BaSrCrNbO6 (F-43m) was studied in DFT (r2SCAN) (remark: not the ground state; doubtful: the cell and its end members may not have kept one structure), where its energy of mixing ΔE_mix (reference states: Ba2CrNbO6 and Sr2CrNbO6, both in space group Fm-3m) equals 6.416 meV atom⁻¹. Within hybrid DFT (HSE06), the point defect Zn_In in wolframite-type indium niobate (1 out of 4) is found to have a calculated largest E_g near the Fermi energy of 4.081 eV, a calculated energy gap between occupied and unoccupied states of 0.312 eV, a total spin moment m_s of the cell of 1 Bohr magnetons and a largest local spin magnetic moment μ_spin of 0.397 Bohr magnetons. Within RS-DDH, monoclinic VZrSi2O7 (C2) is found to have a calculated largest E_g near the Fermi energy of 3.325 eV, a calculated energy gap between occupied and unoccupied states of 3.325 eV and a largest local spin magnetic moment μ_spin of 2.660 Bohr magnetons. Within DFT (r2SCAN), RhSi2 (Cmce) is found to have a unit-cell edge length a of 11.12 Å, a lattice parameter b of 5.579 Å and a c lattice constant of 5.584 Å. Within hybrid DFT (HSE06), a (100)-oriented surface of tetragonal TiSr2O3F2 (P4/nmm) (9.4-Å-thick slab) is found to have a specific surface energy of 0.66 J/m². Within r²SCAN+rVV10, triclinic Zr2HfS5Te (P1) is found to have a calculated bandgap energy of 0.96 eV. Within HSEsol, a (010)-oriented surface of monoclinic Al2In3N3P2 (Cm) (3.6-Å-thick slab) is found to have a calculated bandgap energy of 2.74 eV. Within DFT (PBEsol), a (110)-oriented surface of monoclinic MoYN3 (P21/m) (6.0-Å-thick slab) is found to have a calculated bandgap energy of 1.56 eV. Within DFT (r2SCAN), a (100)-cut slab of BiPdCa (~11 Å thick, indexed on the ordered crystal's axes, outermost Bi replaced by In) is found to have a calculated bandgap energy of 0.00 eV. The point defect V_Au× in tetragonal Zn2Au2La (I4/mmm) (25-site supercell) was studied in DFT (r2SCAN), where its average outward displacement of the defect's nearest neighbors equals -0.162 Å and its maximum host-atom displacement equals 0.211 Å. The point defect Ge_Cu in orthorhombic CuAl2O4 (copper aluminate) (Fddd) (1 out of 4) was studied in HSEsol, where its total spin moment m_s of the cell equals 1 Bohr magnetons. Within hybrid DFT (HSE06), the point defect Au_i× in triclinic Zn4Ag4Au5 (P-1) (26-site supercell) (remark: doubtful: the cell, or its vacuum, may be too small for this result) is found to have a density of states within about 0.4 eV of the Fermi energy of 0.217 states/eV per atom. A sheet of HfZrSnS6 (R3) (1 layer) was studied in TASK, where its ionization potential equals 7.11 eV. The (10-10) surface of Mg3Y2Au4 (P-3m1) (4.1 Å film) was studied in DFT (PBEsol), where its density of states within about 0.2 eV of the Fermi energy equals 0.606 states/eV per atom. monoclinic Ag2SiS3 (P21/c) was studied in hybrid DFT (HSE06), where its calculated largest E_g near the Fermi energy equals 2.534 eV and its calculated energy gap between occupied and unoccupied states equals 2.534 eV. The point defect Pb_Fe (4-fold site) in magnetite (iron(II,III) oxide) (Fd-3m) (Pb doping level: 16.7%) was studied in DFT (PBEsol), where its density of states within about 0.4 eV of the Fermi energy equals 0.750 states/eV per atom, its near-E_F spin polarization equals -37.87 %, its total spin moment m_s of the cell equals 22.1 Bohr magnetons and its largest local spin magnetic moment μ_spin equals 3.724 Bohr magnetons. Within r²SCAN+SOC, the point defect Cu_Au in tetragonal AuPtCa2 (P4/mmm) (1 out of 8) (remark: doubtful: it includes the strain energy of another functional's geometry) is found to have a substitutional energy of 1.56 eV. Within DFT (r2SCAN), Ba3Sr (C2/m) is found to have a shortest interatomic distance of 4.493 Å. Within DD-r²SCANH, As substituting for P (site 2 of 3) in SrP2 (P21/c) (1 in 24) is found to have a calculated largest E_g near the Fermi energy of 1.585 eV and a calculated energy gap between occupied and unoccupied states of 1.585 eV. When undoped SrP2 (P21/c) is measured, the band gap is 1.3 eV (UV-vis spectroscopy). The (10-11) surface of LaC8 (P6/mmm) (6.3 Å film) was studied in HISS+SOC, where its vacuum work function equals 1.72 eV. orthorhombic ZrAg3KSe2S2 (Cmm2) was studied in DFT (PBEsol), where its static dielectric constant equals 7.8. Within DFT (PBEsol), monoclinic Ga4Au2Sc3 (C2/m) is found to have a density of states within about 0.4 eV of the Fermi energy of 0.510 states/eV per atom. monoclinic RuAsSe (P21) was studied in DFT (PBEsol), where its reciprocal of the direction-averaged inverse hole effective mass equals 0.783 m_0, its polycrystalline shear modulus in the Voigt-Reuss-Hill approximation equals 97.61 GPa, its polycrystalline Young's modulus (Hill) equals 241.7 GPa, its Poisson's ratio (Voigt–Reuss–Hill average) equals 0.238 and its polycrystalline longitudinal sound velocity equals 5.905 km/s. orthorhombic Cd2Mg2Cs4Sb3As (Fmm2) was studied in DFT (PBEsol), where its calculated bandgap energy equals 0.27 eV.